TiBaO₃ in I4/m, no. 87, under biaxial strain of +2% in the (001) plane
functional: PBE
remark: doubtful
hole mass (harmonic mean over directions): 2.261 m_e

PtHfS₄ in P2/m, no. 10, under biaxial strain of +2% in the (100) plane
functional: PBE+D3(BJ)
longest distance from S to its first shell of neighbours: 2.557 Å
strain normal to the (100) plane: -1.791 %

Mo₄S₃Se₄Te in Pm, no. 6
functional: HSE06@PBE
calculated smallest direct gap: 1.561 eV

TiZrHf₂O₈ in Pmm2, no. 25, under biaxial strain of +2% in the (001) plane
functional: LDA
mean electron mass: 1.25 m_e

ilmenite NaSbO₃ in R3̄, no. 148, under biaxial strain of +1.2% in the (0001) plane
functional: PBE
volume: 13.9 Å³/atom
experiment: unstrained NaSbO3 (R-3): volume = 12.92 Å³/atom (diffraction)

FeNiCo₂ in I4/mmm, no. 139
functional: PET-OMat-S (machine-learned potential)
lowest optical phonon at the zone centre (negative if imaginary): 191.6 cm⁻¹

Tl₃ClBr₂ in P6̄m2, no. 187
functional: PBEsol
hole mass (harmonic mean over directions): 0.421 m_e

Os4Hg3Si3 in C2/m
functional: PET-MAD-S 1.6 (machine-learned potential)
volume: 17.2 Å³/atom

Sr2HfZrO6 in Pmm2
functional: SevenNet-0 (machine-learned potential)
energy of formation: -3.31 eV/atom

Pt₆RhIr in P6̄m2, no. 187
functional: r²SCAN
energy of formation: 0.10 eV/atom

PdMn₄Ca in Cmc2₁, no. 36
functional: PBE
largest spin moment on one atom: 3.600 μB

Zn₄SeTe₃ in R3m, no. 160
functional: PBE
hole mass (harmonic mean over directions): 0.180 m_e

HfS₂, nanosheet
functional: PBE
electron affinity: 5.09 eV

Ca₂NBr in R3̄m, no. 166
functional: PBE
volume: 20.7 Å³/atom

Mg3Cd4HgS8 in Pm
functional: LDA
mean electron mass: 0.16 m_e

rhodochrosite (MnCO3) in R-3c, -1% biaxial strain in the (10-10) plane
functional: r²SCAN
lattice constant c: 15.36 Å
density: 3.782 g/cm³
mean distance to the nearest neighbour: 1.466 Å
shortest distance from C to its first shell of neighbours: 1.290 Å
longest distance from C to its first shell of neighbours: 1.291 Å
strain normal to the (10-10) plane: 0.857 %
experiment: unstrained MnCO3 (R-3c): a = 4.772, c = 15.637 Å (diffraction); unstrained MnCO3 (rhombohedral, R-3c): density = 3.7 g/cm³ (single crystal)